| Formula | Symmetry | Case | Functional | Remark | Result | measured |
|---|---|---|---|---|---|---|
| orthorhombic Ti4CO2 | #65 | - | r2SCAN | - | mean atomic volume 10.9 A^3/atom | - |
| cubic ZnGeF6 | #225 | start: r²SCAN, carriers: electrons | G₀W₀@r2SCAN, with spin-orbit coupling where it matters, averaged at 300 K, over all directions | - | average electron effective mass m_e* from G0W0 0.48 m0 | - |
| trigonal Hf3B2O | #156 | - | r2SCAN | - | net magnetization 0.00 μB/atom | - |
| 1T'-MoTe2 | - | - | vdW-DF-cx | - | heat of formation -0.25 eV/atom | formation enthalpy -84 kJ/mol (powder, 298.15 K, quoted from O'Hare and Hope) |
| hexagonal LaGeAsO6 | #188 | temperature: 300 | Boltzmann equation in PET-MAD, on a structure that the potential relaxed and DFT didn't | - | relative weight of the Wigner coherence term in κ_lat at 300 K (BTE with an ML interatomic potential) 3.43 %; MLIP-BTE ratio of four-phonon to total scattering for heat-conducting modes at T = 300 K 4.4 %; mean free path above which phonons carry half of the heat at 300 K (Boltzmann transport, machine-learned potential) 32.7 nm; κ_L along a at 300 K (MLIP, BTE) 12.62 W/mK; κ_L along b at 300 K (BTE, MLIP) 12.62 W/mK; phonon thermal conductivity along the c axis at 300 K from the BTE with an ML potential 9.41 W/mK | - |
| trigonal FeCo2Si6 | #164 | - | r2SCAN, from the Fermi surface | - | average unscreened plasma frequency 4.61 eV | - |
| tetragonal Ba3O2 | #129 | spin-orbit: if heavy | r2SCAN | - | ω_log (r2SCAN, with any SOC correction) 9.5 meV; clean-limit London penetration depth (r2SCAN, with any spin-orbit correction) 89 nm; intrinsic coherence length ξ_0 (r²SCAN, SOC-corrected where applicable) 1823 nm; electron–phonon coupling constant times mean square phonon energy (r2SCAN, including any spin–orbit correction) 88 meV² | - |
| cubic CaY3BiSe3 | #221 | - | r2SCAN+rVV10 | - | lowest plasma energy ħω_p over all polarisations 4.23 eV; intermediate principal plasma energy normalized to the largest 1; solar absorptance α_s (flat surface) 57 %; visible light transmittance of a film 200 nm thick 9 %; quasi-static Q_LSPR (−ε_1/ε_2) at 555 nm 0.00; reflectivity at 555 nm 14 % | - |
| ThS | P63/mmc | (20-21) surface | r2SCAN | - | E_vac − E_F 3.05 eV | ThS (Fm-3m): work function 3.4 eV (Richardson value, A = 100 A/cm2K2, thermionic emission) |
| monoclinic AlGeO3 | #14 | - | HSE06 | - | calculated min. direct gap 6.18 eV; mass per unit volume 4.67 g/cm³; energy relative to the most stable decomposition products 11 meV per atom | - |
| orthorhombic Li5MgHf18N24 | #65 | - | r2SCAN | - | mean atomic volume 11.2 A^3/atom | - |
| 2H-WTe2 | P63/mmc | temperature: 300 | derived from AMSET without the carriers' screening of phonons (r2SCAN's bands fitted to HSE06's, with spin-orbit coupling), and from the phonons' Boltzmann equation (r2SCAN+D4) | - | ZT_max (n-type, T = 600 K, κ_ph scaled from 300 K) 0.79 | - |
| Tl2MgTe2 | R-3m | (10-14) surface | r2SCAN+rVV10 | perhaps lowered by a distortion | surface energy per unit area 0.31 J/m2 | - |
| orthorhombic Pt5Zn4Ga | #47 | spin-orbit: if heavy | the Boltzmann equation for a metal (on r2SCAN's electron-phonon coupling, with PBEsol's spin-orbit correction) | - | ρ_ph(300 K) from r2SCAN with any SOC correction 5.43 μΩ cm; lowest principal value of ρ_e-ph at 300 K from r2SCAN with any correction for spin-orbit interaction 4.01 μΩ cm; maximum-to-minimum directional resistivity ratio from r2SCAN with any spin-orbit coupling correction 1.87; r2SCAN electron mean free path at 300 K, including any spin-orbit correction 26.9 nm; τ_Drude (300 K, r2SCAN, SOC-corrected where applicable) 20.2 fs; r2SCAN resistivity of a square wire of width 8 nm at 300 K, including any spin-orbit correction 13.7 μΩ cm | - |
| Sc2MgTiB4N2 | R-3m | - | r2SCAN | - | net magnetization 0.00 μB/atom | - |
| rhombohedral CuAl4O8H3 | #166 | - | HSE06 | - | calculated E_g 4.09 eV | - |
| ZnSi36C36 | P-3m1 | - | HSE06 | - | heat of formation -0.25 eV/atom | - |
| tetragonal Ba7La6Mg16Au18Te13 | #123 | - | PBEsol | - | mass per unit volume 7.91 g/cm³; energy relative to the most stable decomposition products 48 meV per atom; total DOS at the Fermi energy 0.30 per eV per atom | - |
| CaTiO3 | R-3 | - | r2SCAN+U | - | heat of formation -3.41 eV/atom | CaTiO3 (perovskite, Pnma): formation enthalpy -1660.8 kJ/mol, or -3.4426 eV/atom (298 K) |
| orthorhombic CsCuS2 | #63 | - | r2SCAN | - | mean atomic volume 35.3 A^3/atom | - |
| orthorhombic Sc2Sn3TeO12 | #65 | temperature: 300 | r2SCAN | - | κ_L,c(300 K) from DFT (r2SCAN) + phonon BTE 26.45 W/mK; lattice thermal conductivity enhancement on isotopic purification at 300 K (r2SCAN) 2.7 % | - |
| monoclinic Bi2FeCrO6 | #4 | - | r2SCAN+U | - | mass per unit volume 8.55 g/cm³; energy relative to the most stable decomposition products 24 meV per atom | - |
| hexagonal ScO | #194 | - | r2SCAN | - | net magnetization 0.00 μB/atom | - |
| zeta-Nb2O5 | - | - | r2SCAN+rVV10 | - | mass per unit volume 5.30 g/cm³; energy relative to the most stable decomposition products -96 meV per atom; cohesive energy per atom 6.88 eV/atom | density 5.29 g/cm³ (B, X-ray); Nb2O5 (phase not stated): cohesive energy 6.79 eV per atom |